Formula  Symmetry  Case  Method  Calculated band gap E$_{g}$ [eV]  observed
In2AlAsSb2  P3m1  at 2 GPa  LAK  0.36  -
CsAgO  Cmcm  -  HSE06  2.45  -
bracewellite (HCrO$_{2}$)  -  -  HSE06  3.95  HCrO2 (phase not stated): optical gap = 3.0 eV (n-type inner layer of passive film on Cr, pH 8.5 buffer, photocurrent spectroscopy)
Hf$_{3}$Ge$_{3}$N$_{8}$  R3  -  r2SCAN  1.48  -
Pb4SeTe3  R-3m  -  PBE  0.71  -
willemite-II trisilicon tetranitride  -  -  HSE06@PBE  5.56  Si3N4 (amorphous): band gap = 5.0 eV (298 K)
Zn$_{4}$Ta$_{2}$O$_{9}$  P$\bar{3}$c1  -  r2SCAN  3.51  -
PdAu$_{4}$  C2/m  -  PBE  0.00  -
2H-copper indium oxide  -  -  r2SCAN  0.67  -
GaInAl₂N₄  P4/mmm  -  LDA  0.85  -
IrPt$_{3}$Si$_{4}$  Pm  -  optB86b-vdW  0.00  -
MoWS2Se2  P-6m2  +1.5% biaxial strain in the (0001) plane, other dimensions held  GFN1-xTB (tight binding)  1.09  MoWS2Se2 (alloy, P63/mmc): optical gap = 1.74 eV (nanostructure, UV-Vis absorbance)
GeSi$_{5}$  P3m1  +2.25% (0001) biaxial strain  MS2  0.89  -
Zn$_{2}$SiGeP$_{4}$  Pc  under biaxial strain of +3.6% in the (010) plane, other dimensions fixed  mBJ  1.60  -
orthorhombic tridymite (silicon dioxide)  C222$_{1}$  +1% (100) biaxial strain  RPBE  6.07  unstrained SiO2 (phase not stated): band gap = 9.0 eV (300 K)
BiNbBr$_{8}$  C2/m  -  HSE06@PBE  1.44  -
Sr2TiSnO6  P4/mmm  -  PBEsol  1.93  -
Cd$_{2}$WMoO$_{8}$  P2  uniaxial strain ε = +2.4% along [001]  TASK  3.06  -
alpha-PbO2-type stannic oxide  -  +2% (010) biaxial strain  HSE06@PBE  2.65  SnO2 (Pbcn): band gap = 3.74 eV (film, optical transmission)
α-Sn  Fd-3m  -  revPBE+D3(BJ)  0.00  band gap = 0.0 eV (α (gray tin), zero-gap)
HfSi$_{2}$O$_{6}$  C222  -  HSE06@PBE  6.62  -
carborundum  F$\bar{4}$3m  cell parameters taken from GeC  r2SCAN  1.80  unstrained SiC (3C, F-43m): band gap = 2.2 eV (bulk)
SnCdTe$_{2}$  P4/nmm  at 4 gigapascals  PBEsol  0.00  -
hcp copper  -  -1.6% (0001) biaxial strain  PBE+D3(BJ)  0.00  unstrained Cu (phase not stated): band gap = 0 eV (a metal, no gap)